{"formula": "Ba3SrN2F2", "sg": "Cm", "xc": "DD-r2SCANH with spin-orbit coupling", "calculated band gap [eV]": 2.71}
{"formula": "tetragonal Na₂Li₂PdH₄", "sg": "No. 139", "xc": "DFT (r2SCAN)", "calculated band gap [eV]": 0.00}
{"formula": "La5YF18", "sg": "C2", "xc": "DFT (r2SCAN)", "calculated band gap [eV]": 7.08}
{"formula": "K2Pb2O3", "sg": "R32", "xc": "DFT (r2SCAN)", "calculated band gap [eV]": 2.13}
{"formula": "hexagonal SiN", "sg": "No. 194", "xc": "r2SCAN+rVV10", "calculated band gap [eV]": 1.39}
{"formula": "CsLuO2", "sg": "R-3m", "xc": "hybrid DFT (HSE06)", "calculated band gap [eV]": 3.77}
{"formula": "CsHBrCl", "sg": "Pmmn", "xc": "r2SCAN+rVV10", "calculated band gap [eV]": 5.17}
{"formula": "NaBi3O4Br2", "sg": "Amm2", "xc": "G0W0 with spin-orbit coupling", "calculated band gap [eV]": 3.28}
{"formula": "TlBi3O4I2", "sg": "Amm2", "xc": "DD-RSH-CAM with spin-orbit coupling", "calculated band gap [eV]": 2.28}
{"formula": "YSbTe2", "sg": "P4/mmm", "xc": "r2SCAN+D4", "calculated band gap [eV]": 0.00}
{"formula": "monoclinic SrP₂", "sg": "No. 14", "xc": "DD-r2SCANH with spin-orbit coupling", "calculated band gap [eV]": 1.60, "measured": "band gap = 1.3 eV (UV-vis spectroscopy)"}
{"formula": "orthorhombic HfNI", "sg": "No. 59", "xc": "hybrid DFT (HSE06)", "calculated band gap [eV]": 2.63}
{"formula": "monoclinic Cs₄WO₅", "sg": "No. 5", "xc": "hybrid DFT (HSE06)", "calculated band gap [eV]": 4.49}
{"formula": "monoclinic Sb₄(AsO₄)₃(PO₄)", "sg": "No. 11", "xc": "DFT (r2SCAN)", "calculated band gap [eV]": 3.96}
{"formula": "NaSb(BO3)2", "sg": "R-3", "xc": "DFT (r2SCAN)", "calculated band gap [eV]": 4.49}
{"formula": "tetragonal Li₂CaSn₂", "sg": "No. 139", "xc": "DFT (PBE)", "calculated band gap [eV]": 0.00}